HSE06 predicts that monoclinic AsSSc$_3$ in P2$_1$/m has an average DOS within approximately ±0.4 eV of the Fermi level of 0.436 states/eV per atom. r2SCAN predicts that a neutral La vacancy (next to 1 Ge, 2 S and 3 Te) in La6Ge2Te3S in P-1 (36-atom cell) has an average outward relaxation of the first-neighbor shell around the defect of 0.100 Å and a maximum change in position of a host atom of 0.218 Å. PBEsol predicts that Si-site Au in monoclinic Pt$_3$Si (1 in 8) has an average DOS within approximately ±0.4 eV of the Fermi level of 0.482 states/eV per atom. rev-vdW-DF2 predicts that a monazite-type O$_4$PbSe(001) slab (7.0 Å film) has a valence band maximum below the vacuum level of 7.65 eV. HSE06 predicts that Ge-site Co in orthorhombic CuGeO$_3$ (1 in 6) (remark: not the ground state; doubtful) has a theoretical maximum gap around the Fermi energy of 1.118 eV, a theoretical HOMO-LUMO gap of 0.854 eV, a total magnetization of the cell of 3 μ_B and a maximum spin magnetic moment on a single atom of 3.088 μ_B. Experiment gives undoped CuGeO3 (orthorhombic chain germanate, Pmma) a band gap of 3.5 eV (optical absorption). PET-OMat-S (machine-learned potential) predicts that a monoclinic CoCu$_2$(110) slab in P2/m (8.5 Å film) has a surface energy of 1.94 J/m². M05-2X predicts that Pb-site In (next to 6 Se) in monoclinic ordered PbS$_{0.4}$Se$_{0.6}$ in C2/m (1 in 15) has a theoretical maximum gap around the Fermi energy of 1.286 eV and a theoretical HOMO-LUMO gap of 0.000 eV. r2SCAN+SOC gives a monoclinic C$_5$HfNb$_2$Ta$_2$(010) slab in C2/m (9.0 Å film) a work function Φ of 3.47 eV. HSE06 predicts that a neutral Zn vacancy (site 6 of 6) in monoclinic S$_2$SeTe$_3$Zn$_6$ in Cm (36-atom cell, from the pure elements) (remark: doubtful: it includes the strain energy of another functional's geometry) has a formation energy E$_f$ of 3.00 eV. PBEsol predicts that Ru-site Se in rhombohedral Ba$_2$LaO$_6$Ru in R$\bar{3}$ (1 in 4) (remark: not the ground state) has a substitution energy E$_{sub}$ of 0.89 eV. HSE06 gives trigonal C$_2$HfTa$_3$ in P$\bar{3}$m1 an average DOS within approximately ±0.4 eV of the Fermi level of 0.340 states/eV per atom. PBEsol predicts that the (11-20) surface of CsInVCl6 in P312 (13.0 Å film) (remark: not the ground state) has a valence band maximum below the vacuum level of 4.32 eV. HSE06 gives Zn-site C (site 2 of 4) in 8H-SZn in P6$_3$mc (1 in 24) a theoretical maximum gap around the Fermi energy of 1.788 eV and a theoretical HOMO-LUMO gap of 1.788 eV. Measurements on undoped SZn (8H, P63mc) find a band gap of 3.83 eV. r2SCAN gives Sc3RhPd2Ga3 in P-62m a lattice constant a of 7.333 Å, a c-axis length of 3.277 Å, a mass per unit volume of 7.179 g/cm3, a mean NN distance of 2.688 Å and a minimum interatomic distance of 2.608 Å. HSEsol predicts that orthorhombic ordered Ba$_{0.5}$Sr$_{0.5}$Ge in Pmc2$_1$ has an average DOS within approximately ±0.4 eV of the Fermi level of 0.293 states/eV per atom. rVV10 predicts that tetragonal Ge$_2$TaV$_2$Zr in P4mm has an average DOS within approximately ±0.4 eV of the Fermi level of 0.508 states/eV per atom.